When a lead substitutional on chromium in ordered Na$_{0.5}$Li$_{0.5}$CrO$_{2}$ [No. 2] (substitution level 1/8) is calculated with r2SCAN meta-GGA, the calculated maximum gap around the Fermi energy is 0.849 eV and the calculated E$_{gap}$ (HOMO-LUMO) is 0.365 eV. When a (001) film of CdO (about 12 Å thick, with Mg for the outermost Cd) is calculated with revPBE, the ionisation energy is 4.82 eV. When the (11-20) surface of wurtzite CdTe [P63mc] (4.6 Å film) is calculated with HSE06 hybrid DFT, the calculated band-gap energy is 3.06 eV. In experiments on CdTe (P63mc), the band gap is 1.47 eV (film, UV-Vis absorption). When B4 OZn(10$\bar{1}$0) surface (8.4 Å slab) is calculated with HSE06@PBE, the CBM depth below vacuum is 4.65 eV. When it is measured, the electron affinity is 4.6 eV (single crystal, (10-10) face, sputtered and annealed, extrapolated to time zero after annealing, ARUPS). We ran DFT (PBEsol) on a sheet of TiSnS4 [P2/m] (2 layers) (remark: doubtful) and found that its density of states within about 0.2 eV of the Fermi energy is 0.156 states/eV per atom. When a sheet of BiSbTe3 [R3m] (3 layers) is calculated with DFT-LDA, the ionisation energy is 5.00 eV. When Hf$_{3}$S$_{3}$Sb$_{2}$(10$\bar{1}$0) surface [No. 189] (12.5 Å slab) is calculated with DFT (PBEsol), the WF is 4.41 eV. We ran DFT (PBEsol) on the (100) surface of Cd2ZnS3 [C2] (6.0 Å film) and found that its CBM depth below vacuum is 4.04 eV. When ordered Hf$_{0.5}$Zr$_{0.5}$SiO$_{4}$ [No. 82] is calculated with DFT (PBEsol), the cell parameter a is 4.728 angstrom and the c lattice constant is 10.44 angstrom. When Al$_{2}$O$_{3}$(11$\bar{2}$0) surface [No. 160] (6.0 Å slab) is calculated with SCAN, the ionisation energy is 6.94 eV. When rh-In$_{2}$O$_{3}$ is calculated with DFT (PBE), the formation energy is -1.53 eV/atom. As measured, it has a formation enthalpy of -925.92 kJ/mol (α, 298 K). We ran DFT (PBEsol) on ordered GeS$_{0.2}$Te$_{0.8}$(010) surface [No. 8] (8.2 Å slab) and found that its average nearest-neighbor distance is 2.675 angstrom, its geometric slab thickness excluding atomic radii is 6.535 angstrom and its minimum nearest-neighbour distance is 2.428 angstrom. We ran MACE-MPA-0 (machine-learned potential) on a neutral Mg vacancy (site 2 of 2) in Mg3Zn2O5 [R-3m] (40-atom cell, from the pure elements) and found that its formation energy E$_{f}$ is 5.83 eV. We ran DFT (PBEsol) on ilmenite CdO$_{3}$Sn(11$\bar{2}$0) surface (11.0 Å slab) and found that its CBM depth below vacuum is 5.78 eV. We ran DFT (PBE) on Ca$_{2}$O$_{8}$SeW [No. 82] and found that its polycrystalline shear modulus in the Voigt-Reuss-Hill approximation is 33.80 GPa, its polycrystalline Young's modulus (Hill) is 88.26 GPa, its highest Gamma-point phonon wavenumber of the calculated cell is 892.5 cm-1, its excess enthalpy over a mechanical mixture of I41/a CaSeO$_{4}$ and I41/a CaWO$_{4}$ is -2.939 meV/atom, its Poisson's ratio ν$_{H}$ in the Hill approximation is 0.306 and its polycrystalline longitudinal sound velocity is 4.956 km/s. When HfMoN$_{2}$O$_{2}$ [No. 12] is calculated with PBE0@PBE, the calculated band-gap energy is 2.60 eV.